Calculated properties

CaMg₆VO₈ [P4/mmm, #123], neutral vanadium-on-Mg antisite defect (site 2 of 3), 32-site supercell, all Δμ = 0 relative to the elemental phases by SCAN+rVV10 (remark: doubtful: it includes the strain energy of another functional's geometry) -> formation energy 1.61 eV
PdTl₂Cl₆ [Fm3̄m, #225] by rev-vdW-DF2 -> calculated widest gap near the Fermi level 0.938 eV, calculated gap between filled and empty levels 0.938 eV
CaCuO₂ [P4/mmm, #123] by DFT (PBEsol) -> bulk modulus 134 GPa; vs experiment: bulk modulus 96 GPa
La4SnPTe2 [P2/m], neutral La vacancy (next to 2 P, 1 Sn and 3 Te), 32-atom cell, from the pure elements by vdW-DF-cx (remark: doubtful: it includes the strain energy of another functional's geometry) -> formation energy 3.97 eV
ordered Rb₀.₇₅K₀.₂₅GaH [Pm, #6] by DFT (LDA) (remark: doubtful: it includes the strain energy of another functional's geometry) -> energy of mixing from KGaH and RbGaH in the R-3m structure 1.657 meV/atom
Cu₂AgTaSSe₃ [Cm, #8] by BEEF-vdW -> formation energy -0.51 eV/atom
VCrPt₆ [P4/mmm, #123] by DFT (PBEsol) -> lattice constant a 3.866 Å, lattice constant c 7.735 Å
PtNb₂Te₆ [C2/m, #12], 2D sheet, thickness of 2 layers by DFT (r2SCAN) -> work function 4.75 eV
(100)-oriented calcium dioxide surface [Pna2₁, #33], t_film = 14.0 Å by DFT (PBEsol) -> ionization energy 4.14 eV
TaRu₃ [C2/m, #12] by SCAN+rVV10 -> density of states within about 0.4 eV of the Fermi level 0.973 states/eV per atom
FePd₆Al [P4/mmm, #123], point defect Pd_{Al}⁰, 32-site supercell, all Δμ = 0 relative to the elemental phases by MACE-MPA-0 (machine-learned potential) -> formation energy 2.36 eV
Y₂ZnAl [Amm2, #38] by BEEF-vdW -> density of states within about 0.4 eV of the Fermi level 1.039 states/eV per atom
Ba2Au4Ga3Sn [P-4m2], neutral Ga vacancy (4-fold site), 30-atom cell, from the pure elements by DFT (PBEsol) -> formation energy 0.74 eV
Ba₅Ga₅Sn [P6̄m2, #187], point defect Baᵢ⁰, cell size N_atoms = 33 by DFT (r2SCAN) -> density of states within about 0.4 eV of the Fermi level 0.314 states/eV per atom
Ge3Si4 [I-4m2] by hybrid DFT (HSE06) -> calculated widest gap near the Fermi level 1.028 eV, calculated gap between filled and empty levels 1.028 eV
MgRh4Ge6 [I-42m], neutral N interstitial, 33-atom cell by hybrid DFT (HSE06) -> density of states within about 0.4 eV of the Fermi level 0.160 states/eV per atom
WNi₂Ru₂ [C2/m, #12] by DFT (r2SCAN) -> density 13.01 g/cm³, mean distance to the nearest neighbour 2.550 Å, lattice constant a 8.270 Å, lattice constant b 3.707 Å, lattice constant c 5.821 Å, β of the conventional cell 133.9 °
GaBNP, point defect Zn_{Ga} in a sheet, 1/8 substitution by DFT (PBEsol) (remark: doubtful) -> work function 5.57 eV
Pd8SbTe2, (100) film, about 7 Å thick (on the ordered crystal's own axes), with S for the outermost Te by optB86b-vdW -> work function 4.97 eV
Mg₄NiO₅ [C2/m, #12] by DFT (PBEsol) -> lowest optical phonon at the zone centre (negative if imaginary) 195.4 cm⁻¹
ZrTi₂Ru₃ [P4/mmm, #123] by DFT (r2SCAN) -> lattice constant a 3.131 Å, lattice constant c 9.437 Å, density 8.798 g/cm³, mean distance to the nearest neighbour 2.696 Å, shortest distance between two atoms 2.676 Å
N₂SI₂ [P2₁/c, #14], 2D sheet, thickness of 2 layers by r²SCAN+D3(BJ) -> cleavage energy 0.18 J/m2
(112̄0)-oriented CdAlSbS surface [R3m, #160], t_film = 6.4 Å by PBEsol+D3(BJ) -> electron affinity 4.13 eV
TiNi₄Cu₃ [Fmmm, #69], point defect Ta_{Ti}, 1/4 substitution by hybrid DFT (HSE06) -> density of states within about 0.4 eV of the Fermi level 0.375 states/eV per atom
Zr₄PN₂ [Cmcm, #63] by BEEF-vdW -> density of states within about 0.4 eV of the Fermi level 0.468 states/eV per atom
scandium orthotantalate [P2/m, #10], point defect v_{Ta}⁰, 24-site supercell, all Δμ = 0 relative to the elemental phases by r²SCAN+rVV10 (remark: doubtful: the cell, or its vacuum, may be too small for this result) -> formation energy 14.22 eV
(112̄0)-oriented Ni₃InBi surface [P6̄m2, #187], t_film = 6.4 Å by DFT (LDA) -> work function 4.65 eV
In3Ga5P8 [Cm], neutral Ga interstitial, 48-atom cell, from the pure elements by r²SCAN+SOC (remark: doubtful: it includes the strain energy of another functional's geometry) -> formation energy 3.61 eV
(101̄0)-oriented MgPb₂Se₃ surface [P3̄m1, #164], t_film = 10.8 Å by SG4 (remark: doubtful: it includes the strain energy of another functional's geometry) -> surface energy 0.50 J/m2
ZrPtNi₄ [F4̄3m, #216], point defect Ni_{Pt}⁰, cell size N_atoms = 24 by hybrid DFT (HSE06) -> density of states within about 0.4 eV of the Fermi level 0.558 states/eV per atom
(110)-oriented V₄Pt₅Au surface [P4/mmm, #123], t_film = 3.8 Å by hybrid DFT (HSE06) -> density of states within about 0.2 eV of the Fermi level 0.757 states/eV per atom
digallium trisulfide [I4₁md, #109] by DFT (r2SCAN) -> elastic constant C44 24.17 GPa, Poisson's ratio (Hill average) 0.235, longitudinal speed of sound in a polycrystal 4.434 km/s, transverse speed of sound in a polycrystal 2.609 km/s, elastic Debye temperature 296.9 K